[r2SCAN] Sr3HfTiO7 (space group I4mm), (110)-plane biaxial strain: -1%: lattice constant a = 4.012 Å, lattice constant c = 20.37 Å, density = 6.090 g/cm³, mean distance to the nearest neighbour = 2.121 Å, shortest distance from Hf to its first shell of neighbours = 2.006 Å, longest distance from Hf to its first shell of neighbours = 2.080 Å
[PBE] ordered Ge0.375Si0.625 (space group P3m1): lattice constant a = 3.919 Å, lattice constant c = 12.95 Å, density = 3.454 g/cm³, mean distance to the nearest neighbour = 2.404 Å
[PBE] CoAuIn4 (space group R-3m), (10-10)-plane biaxial strain: +2.4%: lattice constant a = 4.488 Å, lattice constant c = 23.05 Å, density = 8.663 g/cm³, mean distance to the nearest neighbour = 2.697 Å, shortest distance from In to its first shell of neighbours = 2.649 Å, longest distance from In to its first shell of neighbours = 3.231 Å
[PBEsol] SrAgNiAs2 (space group I-4m2): lattice constant a = 4.255 Å, lattice constant c = 10.57 Å, density = 7.010 g/cm³, mean distance to the nearest neighbour = 2.670 Å, shortest distance from Sr to its first shell of neighbours = 3.275 Å, longest distance from Sr to its first shell of neighbours = 3.393 Å
[PBEsol] zinc-blende aluminium arsenide, at 1 gigapascals: lattice constant a = 5.656 Å, density = 3.741 g/cm³, mean distance to the nearest neighbour = 2.449 Å, shortest distance from As to its first shell of neighbours = 2.449 Å, longest distance from As to its first shell of neighbours = 2.449 Å, change in volume = -1.330 %; vs lab value: AlAs (cubic, F-43m) at ambient pressure: density 3.76 g/cm³ (300 K); AlAs (zincblende, F-43m) at ambient pressure: a = 5.661 Å (298 K)
[r2SCAN] ThPdSn (space group F-43m): lattice constant a = 6.779 Å, density = 9.748 g/cm³, mean distance to the nearest neighbour = 2.935 Å
[PBE+D3(BJ)] 3R-MoSSe (space group R3m), at 3 gigapascals: lattice constant a = 3.189 Å, lattice constant c = 17.79 Å, density = 6.580 g/cm³, mean distance to the nearest neighbour = 2.432 Å, shortest distance from Se to its first shell of neighbours = 2.514 Å, longest distance from Se to its first shell of neighbours = 2.514 Å
[PBEsol] Cd2ZnSe3 (space group P3m1), (11-20)-plane biaxial strain: -1.5%: lattice constant a = 4.157 Å, lattice constant c = 20.45 Å, density = 5.632 g/cm³, mean distance to the nearest neighbour = 2.524 Å, shortest distance from Zn to its first shell of neighbours = 2.430 Å, longest distance from Zn to its first shell of neighbours = 2.521 Å
[PBEsol] GaAl2P3 (space group P3m1): lattice constant a = 3.861 Å, lattice constant c = 9.457 Å, density = 2.945 g/cm³, mean distance to the nearest neighbour = 2.363 Å
[rev-vdW-DF2] T-phase bismuth iron oxide, (001)-plane biaxial strain: +1.6%: lattice constant a = 3.774 Å, lattice constant c = 4.645 Å, density = 7.851 g/cm³, mean distance to the nearest neighbour = 2.000 Å, shortest distance from O to its first shell of neighbours = 1.848 Å, longest distance from O to its first shell of neighbours = 1.984 Å; vs lab value: unstrained BiFeO3 (R3c): density 8.4 g/cm³
[PBEsol] CsCl-type lithium auride (remark: doubtful): lattice constant a = 3.056 Å, mean distance to the nearest neighbour = 2.647 Å
[PBEsol] ordered Cd0.4Zn0.6S (space group R3m), (0001)-plane biaxial strain: +2.4%: lattice constant a = 4.000 Å, lattice constant c = 47.67 Å, density = 4.384 g/cm³, mean distance to the nearest neighbour = 2.372 Å, shortest distance from S to its first shell of neighbours = 2.316 Å, longest distance from S to its first shell of neighbours = 2.523 Å
[PBE] Mg16La6CrCd6 (space group Fm-3m): lattice constant a = 14.33 Å
[r2SCAN] Pd4Se (space group P-42_1c), (001)-plane biaxial strain: -1%: lattice constant a = 5.225 Å, lattice constant c = 5.783 Å, density = 10.62 g/cm³, mean distance to the nearest neighbour = 2.458 Å, shortest distance from Pd to its first shell of neighbours = 2.458 Å, longest distance from Pd to its first shell of neighbours = 3.098 Å; vs lab value: unstrained Pd4Se (P-421c): density 10.74 g/cm³ (pycnometry); unstrained Pd4Se (tetragonal, P-421c): a = 5.232, c = 5.647 Å
[PBEsol] Li4Fe3CoO8 (space group R-3m): lattice constant a = 5.768 Å, lattice constant c = 14.40 Å, density = 4.590 g/cm³
[PBEsol] WGeSi (space group I4mm): lattice constant a = 3.257 Å, lattice constant c = 8.013 Å, density = 11.12 g/cm³, mean distance to the nearest neighbour = 2.629 Å, shortest distance from Ge to its first shell of neighbours = 2.627 Å, longest distance from Ge to its first shell of neighbours = 2.684 Å
[PBEsol] BaSrTi2O6 (space group Amm2), +2.4% biaxial strain in the (001) plane: lattice constant a = 8.026 Å, lattice constant b = 5.713 Å, lattice constant c = 5.524 Å, density = 5.464 g/cm³, mean distance to the nearest neighbour = 2.062 Å, shortest distance from O to its first shell of neighbours = 1.875 Å
[PBEsol] Ag2CuSn (space group Pmm2): lattice constant a = 4.594 Å, lattice constant b = 5.900 Å, lattice constant c = 4.964 Å, density = 9.825 g/cm³, mean distance to the nearest neighbour = 2.816 Å, shortest distance from Sn to its first shell of neighbours = 2.808 Å
[PBEsol] ZnGeN2 (zinc germanium dinitride) (space group R-3m): lattice constant a = 2.955 Å, lattice constant c = 15.05 Å, density = 7.270 g/cm³, mean distance to the nearest neighbour = 2.077 Å
[PBE] In3AuSn (space group Cm), -3% uniaxial strain along [010]: lattice constant a = 6.779 Å, lattice constant b = 3.604 Å, lattice constant c = 11.08 Å, density = 8.346 g/cm³, mean distance to the nearest neighbour = 2.966 Å, shortest distance from In to its first shell of neighbours = 2.838 Å
[PBEsol] θ-Al2Cu (space group I4/mcm): lattice constant a = 5.996 Å, lattice constant c = 4.833 Å, density = 4.492 g/cm³, mean distance to the nearest neighbour = 2.511 Å, shortest distance from Cu to its first shell of neighbours = 2.416 Å, longest distance from Cu to its first shell of neighbours = 2.558 Å; vs lab value: a = 6.067, c = 4.877 Å (theta, tetragonal, diffraction), density 4.42 g/cm³ (khatyrkite, calculated from X-ray cell, natural crystal with minor Zn)
[PBE] ordered Na0.5Li0.5TaO3 (space group R3): lattice constant a = 5.398 Å, lattice constant c = 13.89 Å, density = 6.931 g/cm³, mean distance to the nearest neighbour = 2.001 Å, shortest distance from Li to its first shell of neighbours = 2.234 Å, longest distance from Li to its first shell of neighbours = 2.260 Å
[PBE] L10 PtZn: lattice constant a = 2.878 Å, density = 14.86 g/cm³, mean distance to the nearest neighbour = 2.689 Å, shortest distance from Pt to its first shell of neighbours = 2.689 Å, longest distance from Pt to its first shell of neighbours = 2.878 Å; vs lab value: a = 2.864, c = 3.51 Å (diffraction)
[PBE] RuCoNiSi6 (space group P3m1): lattice constant a = 3.866 Å, lattice constant c = 9.626 Å, density = 5.160 g/cm³, mean distance to the nearest neighbour = 2.343 Å, shortest distance from Si to its first shell of neighbours = 2.287 Å, longest distance from Si to its first shell of neighbours = 2.933 Å